DFT results

crystal	symmetry	system	method	remark	result	experiment
Mg4CuGa	I422	-	PBEsol	-	formation energy from the elements -0.1 eV per atom	-
tin monosulfide	Cmcm	keeping the ZnS lattice	r²SCAN	-	average DOS within approximately ±0.2 eV of the Fermi level 0.375 states/eV per atom; ⟨vF⟩ 5.556 10⁵ m/s	-
MgSc2HfO	P4/mmm	-	MACE-MPA-0 (machine-learned potential)	without LO-TO splitting	highest optical phonon frequency at Γ 377 cm⁻¹	-
PbBi2S4	Cmcm	-	PET-MAD-S 1.6 (machine-learned potential)	-	bulk modulus K 46 GPa	PbBi2S4 (galenobismutite, Pnma): bulk modulus 43.9 GPa (single crystal, single-crystal X-ray diffraction)
C18H8N4Te2	C2/m	P = 1 GPa	HSE06+D3(BJ)	-	average DOS within approximately ±0.4 eV of the Fermi level 0.064 states/eV per atom	-
Ca3Sc3Sn2TaO14	P321	-	MACE-MPA-0 (machine-learned potential)	-	lowest zone-centre optic mode frequency (negative when imaginary) -63.05 cm⁻¹	-
NbNiSi	Pnma	-	PBEsol	-	average DOS within approximately ±0.4 eV of the Fermi level 0.613 states/eV per atom	-
monoclinic zirconia	P21/c	uniaxially strained by -4.5% along [001]	MACE-MPA-0+D3(BJ) (machine-learned potential)	-	average volume per atom 12 Å3/atom	unstrained ZrO2 (P21/c): volume 11.74 Å³/atom (diffraction)
Ag2MgI4	Cmmm	-	PBEsol	-	calculated direct band gap 0.371 eV	-
W2MoVTe8	P3m1	-	HSEsol	-	calculated E_gap 0.5 eV	-
ZrPdAuIn	F-43m	+1% biaxial strain in the (111) plane	r²SCAN-L	-	calculated E_gap 0.0 eV	-
Hf5Au3	P4/mmm	-	HSE06	without LO-TO splitting	highest optical phonon frequency at Γ 162 cm⁻¹	-